{"compound": "Fe₄PdPt₃", "space_group": "P4mm, No. 99", "method": "HLE17", "density of states within about 0.2 eV of the Fermi energy [states/eV per atom]": 0.778, "DOS spin polarization near EF [%]": -66.72, "maximum spin magnetic moment on a single atom [μ_B]": 3.153}
{"compound": "AgTeS2", "space_group": "Pmn21", "system": "+2% biaxial strain in the (010) plane", "method": "SCAN+rVV10", "remark": "doubtful: the average over energy may be far from the value at the Fermi level itself, and can even change the other way", "density of states within about 0.2 eV of the Fermi energy [states/eV per atom]": 0.177}
{"compound": "Co₇Ti", "space_group": "P6̄m2, No. 187", "method": "v2-sregTM", "remark": "doubtful", "density of states within about 0.2 eV of the Fermi energy [states/eV per atom]": 1.011, "DOS spin polarization near EF [%]": -61.81, "maximum spin magnetic moment on a single atom [μ_B]": 1.614}
{"compound": "Hf₄MoTi", "space_group": "Amm2, No. 38", "method": "r2SCAN+rVV10", "density of states within about 0.2 eV of the Fermi energy [states/eV per atom]": 1.048}
{"compound": "FePdS₂", "space_group": "P6̄m2, No. 187", "system": "at 4 GPa", "method": "DFT (LDA)", "density of states within about 0.2 eV of the Fermi energy [states/eV per atom]": 0.811, "mean Fermi speed [10⁵ m/s]": 2.917, "maximum spin magnetic moment on a single atom [μ_B]": 0.000}
{"compound": "PSiTe₂Ti₂", "space_group": "P4̄m2, No. 115", "method": "HSE06+D3(BJ)", "density of states within about 0.2 eV of the Fermi energy [states/eV per atom]": 0.243, "G_Hill [GPa]": 58.54, "Hill Young's modulus EH [GPa]": 140.4, "c11 [GPa]": 219.5, "c12 [GPa]": 55.14, "c13 [GPa]": 40.69}
{"compound": "O₅Ti₄", "space_group": "I4/m, No. 87", "system": "-2% biaxial strain in the (100) plane", "method": "DFT (PBEsol)", "density of states within about 0.2 eV of the Fermi energy [states/eV per atom]": 0.450, "E_strained − E_unstrained [meV per atom]": 7.877, "mean in-plane stress σ∥ (positive = tensile) [GPa]": -6.934}
{"compound": "FeNi5", "space_group": "P4/mmm", "method": "EV93", "density of states within about 0.2 eV of the Fermi energy [states/eV per atom]": 1.164, "DOS spin polarization near EF [%]": -72.84, "maximum spin magnetic moment on a single atom [μ_B]": 2.666}
{"compound": "MnTe", "space_group": "P6₃/mmc, No. 194", "experimental value": "ordered moment 4.62 μB (for Mn, at 2 K, by neutron diffraction, on a single crystal)", "method": "revTPSS", "density of states within about 0.2 eV of the Fermi energy [states/eV per atom]": 0.101, "maximum spin magnetic moment on a single atom [μ_B]": 4.003}
{"compound": "FeGa₅U", "space_group": "P4/mmm, No. 123", "system": "+1% uniaxial strain along [110]", "method": "DFT (PBEsol)", "density of states within about 0.2 eV of the Fermi energy [states/eV per atom]": 0.875, "DOS spin polarization near EF [%]": 3.20, "maximum spin magnetic moment on a single atom [μ_B]": 1.216, "E_strained − E_unstrained [meV per atom]": 0.805, "σ (uniaxial, tension positive) [GPa]": 1.509}
{"compound": "Ni2AgCu2In", "space_group": "P-6m2", "method": "DFT (PBEsol)", "density of states within about 0.2 eV of the Fermi energy [states/eV per atom]": 0.521}
{"compound": "FeSc₄Zn₃", "space_group": "P4/mmm, No. 123", "method": "hybrid DFT (HSE06)", "density of states within about 0.2 eV of the Fermi energy [states/eV per atom]": 0.501}